DFT results

At the DFT-PBE level, a neutral B interstitial defect ($\mathrm{B_{i}}$) in B11 TiAu (32-atom host supercell, Au-rich regime) shows a defect formation energy of 1.18 eV.

At the DFT-r2SCAN level, the (110) surface plane of SnPbS$_{2}$ in No. 123 (8.7 Å slab) (remark: doubtful: it includes the strain energy of another functional's geometry) shows a surface energy of 0.29 J/m².

According to DFT-r2SCAN, the (110) surface plane of B2 RuAl in No. 221 (6.4 Å slab) has a computed band gap of 0.00 eV. When bulk RuAl (Pm-3m) is measured, the band gap is 0 eV (metallic, no gap).

At the DFT-PBEsol level, AuSn$_{2}$ in No. 139 shows a lattice constant a of 3.263 Å, a lattice constant c of 12.91 Å, a density of 10.49 g/cm³, a mean distance to the nearest neighbour of 2.982 Å and a shortest distance between two atoms of 2.982 Å. In experiments on AuSn2 (ε, orthorhombic, Pbca), the density is 10.07 g/cm³.

At the DFT (LDA) level, a neutral Sb monovacancy in rhombohedral GeBiSbTe4 in R3m (28-site supercell, all Δμ = 0 relative to the elemental phases) shows a defect formation energy of 1.02 eV.

At the PBEsol+D3(BJ) level, a neutral As-on-Sb antisite (AsSb) in Ga$_{3}$AsSb$_{2}$ in No. 119 (30-atom supercell, referenced to the pure elements) (remark: doubtful: it includes the strain energy of another functional's geometry) shows a defect formation energy of -0.23 eV.

According to GW (G0W0 from PBEsol), ordered Mg$_{0.5}$Zn$_{0.5}$O in No. 123 has a computed band gap of 3.25 eV. In the lab, Mg0.5Zn0.5O (alloy, P63mc) shows a band gap of 4.5 eV (film).

At the DFT-PBE level, a Pb dopant on an Al site (PbAl) in MgScAlO$_{4}$ in No. 160 (1 of 4 replaced) shows a lattice constant a of 3.337 Å, a lattice constant c of 25.60 Å, a mean distance from the doped site to its 5 nearest neighbours of 2.201 Å and a change in volume per atom of 6.498 %.

At the DFT-r2SCAN level, the (110) surface plane of Heusler TiFe$_{2}$Sn (8.4 Å slab) (remark: doubtful) shows a work function of 4.38 eV.

According to RPBE, a N dopant on an O site (NO) in Ba$_{2}$ZrSnO$_{6}$ in No. 225 (1 of 24 replaced) has a net spin moment of the cell of 1 μB and a largest spin moment on one atom of 0.748 μB.

At the DFT-PBEsol level, AlFe$_{2}$Si in No. 225 shows an energy of formation of -0.53 eV per atom.

According to PBE+D3(BJ), a Hf dopant on a Zr site (HfZr) (site 2 of 2) in ZrSnSSe$_{3}$ in No. 8 (1 of 6 replaced) has a substitution energy of -0.04 eV.

According to SevenNet-l3i5 (machine-learned potential), InGaNSb in R3m has a volume of 22.5 Å³ per atom.

According to PET-OMat-S (machine-learned potential), SnGe$_{4}$Si in No. 44 has a bulk modulus of 54 GPa.

At the DFT-r2SCAN level, an atomically thin sheet of ordered Sn$_{0.5}$Ge$_{0.5}$S in No. 26 (4-layer stack) (remark: doubtful) shows an ionization potential of 3.62 eV.

According to DFT-PBE, HfGe$_{2}$SiO$_{8}$ in No. 6 has a mean electron mass of 0.31 electron masses.